DFT results

Formula; Symmetry; System; Functional; Cell volume per atom [Å3/atom]; experiment
B2 PdBe; -; -; GGA-PBEsol; 11.0; volume 11.13 Å³/atom (diffraction)
TiPdGe; F-43m, no. 216; -; LDA; 16.5; TiPdGe (P-62m): volume 15.52 Å³/atom (293 K, diffraction)
hexagonal close-packed Lu; -; -2% uniaxial strain along [0001]; PET-OMAD-S (machine-learned potential); 26.7; unstrained Lu (P63/mmc): volume 29.50 Å³/atom (diffraction)
2H-SnS2; -; -; MACE-MPA-0+D3(BJ) (machine-learned potential); 22.2; -
Cu3Au-type PtCu3; -; at 4.5 GPa; MEAM (force field); 12.4; -
purple plague (AuAl2); -; -; GGA-PBE; 18.6; volume 18.00 Å³/atom (diffraction)
LiBaAs; P63/mmc, no. 194; -; LDA; 25.7; -
body-centered cubic Li; -; started as bcc; LDA; 18.5; volume 21.61 Å³/atom (293 K, diffraction)